Computed values

rhombohedral MnCo (space group R-3m, #166) was studied in DFT-PBEsol (remark: doubtful), where its calculated band gap equals 0.0 eV.
tetragonal AlCo2Nb(110) (space group P4/mmm, #123) (3.9 Å slab) was studied in DFT-PBEsol, where its calculated band gap equals 0.0 eV.
When bulk ZrSiS (tetragonal layered, P4/nmm) is measured, the band gap is 0 eV (metallic, no gap). Within DFT-HSE06, tetragonal zirconium silicon sulfide(100) (space group P4/nmm, #129) (16.0 Å slab) is found to have a calculated band gap of 0.0 eV.
RuP (space group Pnma) was studied in DFT-PBE, where its calculated band gap equals 0.0 eV.
Within HSEsol, tetragonal GaInSc2Mg2C4 (space group I-42m, #121) is found to have a calculated band gap of 1.5 eV.
Within HSEsol, a (100) film of TaAs (about 9 Å thick, with Ge for the outermost As) is found to have a calculated band gap of 0.0 eV.
Hf5TiMo2N4 (space group C2) was studied in rSCAN, where its calculated band gap equals 0.0 eV.
Within PBE0@PBE, trigonal Al2GaAs3(11-20) (space group P3m1, #156) (4.0 Å slab) is found to have a calculated band gap of 3.3 eV.
Experiment gives bulk ZnSe (zincblende, F-43m) a band gap of 2.67 eV. Within HSE06@PBE, 4H-zinc selenide(10-10) (3.4 Å slab) is found to have a calculated band gap of 3.2 eV.
Within DFT-r2SCAN, orthorhombic PdTiSi2(010) (space group Pmc21, #26) (4.8 Å slab) is found to have a calculated band gap of 0.3 eV.
Within HSE06@PBE, monoclinic Ga6P5N (space group Cm, #8) is found to have a calculated band gap of 0.8 eV.
As measured, SnSSe (alloy, P-3m1) has a band gap of 1.59 eV (nanostructure, diffuse reflectance). A two-dimensional structure of monoclinic SnSSe (space group C2/m, #12) (thickness 1 layer) was studied in LDA (VWN), where its calculated band gap equals 0.8 eV.
When bulk RuSbTe (P21/c) is measured, the band gap is 0.5 eV (thermal gap, from data above 500 K, resistivity vs temperature). Within DFT (LDA), arsenopyrite-type RuSbTe(001) (space group P21/c, #14) (9.1 Å slab) is found to have a calculated band gap of 0.0 eV.
Within rSCAN, orthorhombic AgK2P (space group Cmcm, #63) is found to have a calculated band gap of 1.4 eV.
orthorhombic Au2Rb5CsGe8 (space group Pmm2, #25) was studied in DFT-PBEsol, where its calculated band gap equals 0.9 eV.
cubic Ga3AlP4 (space group P-43m, #215) was studied in DFT-PBE, where its calculated band gap equals 1.6 eV.
When bulk PbS (Fm-3m) is measured, the band gap is 0.41 eV (bulk). Within DFT-PBE, rock-salt lead sulfide(001) (8.8 Å slab) is found to have a calculated band gap of 0.9 eV.
Within DFT-HSE06, LaScNb2O8 (space group C2) is found to have a calculated band gap of 4.8 eV.
A two-dimensional structure of orthorhombic Sn2AsBr (space group Pmn21, #31) (thickness 1 layer) was studied in rev-vdW-DF2, where its calculated band gap equals 0.6 eV.
Within DFT-r2SCAN, In3GaTe4 (space group P-1) is found to have a calculated band gap of 0.0 eV.
Within DFT-PBE, the (10-10) surface of NiAs-type MnSb (space group P63/mmc) (10.6 Å film) is found to have a calculated band gap of 0.0 eV.
Within DFT-r2SCAN, cubic SnMn2W(110) (space group Fm-3m, #225) (8.6 Å slab) (remark: doubtful) is found to have a calculated band gap of 0.0 eV.
Experiment gives Al2O3 (phase not stated) a band gap of 8.8 eV (approximate). Within DFT-PBEsol, rhombohedral alumina (space group R-3, #148) is found to have a calculated band gap of 5.8 eV.
Within DFT-PBE, the (11-20) surface of CdHgSSe (space group R3m) (8.6 Å film) is found to have a calculated band gap of 1.0 eV.